Simulation summary

crystal, symmetry, system, theory, remark, result, experimental value
vacancy-ordered double perovskite potassium hexachlorostannate, No. 225, "ε_[111] = +2%, uniaxial", DFT-r2SCAN, -, strain energy per atom 0.678 meV/atom; uniaxial normal stress (compression negative) 0.503 GPa, -
In4As3P, P-43m, -, DFT-HSE06, -, calculated electronic band gap 0.43 eV, -
Mg₃ZnS₂Se₂, No. 139, "uniaxial strain ∥ [100]: +2.25%, transverse dimensions constant", DFT-PBE, doubtful: the gap is so narrow that the bands may be inverted, average electron effective mass 0.25 mₑ, -
La2RuBiO6, Fm-3m, -, DFT (LDA), -, volume per atom 14.0 Å3/atom, -
vacancy-ordered double perovskite Cs2SnBr6, Fm-3m, -, PET-OMat-S+D3(BJ) (machine-learned potential), -, G_VRH 5.56 GPa; Hill-averaged Young's modulus 14.36 GPa; second-order elastic constant C11 16.25 GPa; second-order elastic constant C12 9.03 GPa; second-order elastic constant C44 7.44 GPa; Poisson's ratio (Voigt–Reuss–Hill average) 0.291, -
ZrTi₂SnS₈, No. 12, "ε_[100] = +1.5%, uniaxial", PBE+D3(BJ), -, volume per atom 20.5 Å3/atom, -
Pt₃Se₄Te₂, No. 12, pressurized to 1.5 GPa, r2SCAN+rVV10, -, calculated electronic band gap 0.00 eV, -
CoTa2O6, P42/mnm, +1.5% uniaxial strain along [100], RPBE, -, magnetic moment per atom 0.33 μB per atom, -
InAlN2, Cm, -, HSE06@PBE, -, calculated electronic band gap 2.30 eV, "Al0.5In0.5N (alloy, wurtzite, P63mc): optical gap 2.56 eV (film, sputtered on sapphire, degenerate n-type 10^20-10^21 cm-3, Burstein-Moss shifted)"
ScZnInO4, R3m, -, DFT-PBE, -, hole conductivity effective mass (directional harmonic mean) 2.010 mₑ, -
niobium dioxide (NbO₂), No. 166, -, PBE+D3(BJ), without LO-TO splitting, highest-frequency Γ mode without LO–TO splitting 543 cm^-1, -
PtAl, P4/mmm, -, DFT-PBE, -, volume per atom 14.8 Å3/atom, -
ordered GaAs₀.₅Sb₀.₅, No. 115, -, DFT-PBE, -, ρ_calc 6.414 g cm⁻³; mean nearest-neighbour distance 2.757 Å; lattice constant a 5.350 Å; lattice parameter c 3.041 Å; ⟨d⟩ from the Ga site to its 6 NNs 2.875 Å, -
Ti₃IrSi₄, No. 6, (001) in-plane biaxial strain of +0.8%, DFT-r2SCAN, -, maximum distance from Ir to its first-shell neighbors 2.672 Å; (001) out-of-plane strain -0.927 %, -
ordered Sc₀.₆In₀.₄N, No. 139, -, DFT-PBEsol, doubtful: the gap is so narrow that the bands may be inverted, hole conductivity effective mass (directional harmonic mean) 0.477 mₑ, -
Cu₂AlSe₂, No. 139, -, BLYP, -, density of electronic states g(E) within roughly 0.2 eV on either side of the Fermi level 0.611 states/eV per atom, -
cubic silver(I) oxide, No. 224, -, DFT-r2SCAN, -, second-order elastic constant C11 84.08 GPa; second-order elastic constant C12 82.74 GPa; second-order elastic constant C44 -0.69 GPa, -
rock-salt lanthanum antimonide, -, -, DFT-PBE, -, volume per atom 35.1 Å3/atom, volume 34.17 Å³/atom (diffraction)
Ti₄InAlO₂, No. 187, -, DFT-PBE, -, lattice constant a 2.992 Å; lattice parameter c 14.21 Å; ρ_calc 5.507 g cm⁻³; mean nearest-neighbour distance 2.320 Å; minimum first-shell distance around In 2.958 Å; maximum distance from In to its first-shell neighbors 2.992 Å, -
PbGe3Se4, Pm, +3% biaxial strain in the (001) plane, rev-vdW-DF2, -, hole conductivity effective mass (directional harmonic mean) 0.950 mₑ; strain energy per atom 10.40 meV/atom; half-trace of the in-plane stress tensor (compression negative) 2.148 GPa, -
ordered Mg₀.₅Cd₀.₅Te, No. 160, (0001) in-plane biaxial strain of +0.75%, DFT-PBEsol, without LO-TO splitting, highest-frequency Γ mode without LO–TO splitting 247 cm^-1, -
Sc₂Ge₂Se₅, No. 164, -, DFT-HSE06, -, calculated electronic band gap 1.18 eV, -
CdNi₂F₈, No. 97, -, PBE+U, -, ΔHf -1.96 eV atom⁻¹, -
Sn3Ge3N8, Pm, +3% biaxial strain in the (001) plane, HSE06@PBE, -, calculated electronic band gap 1.93 eV, -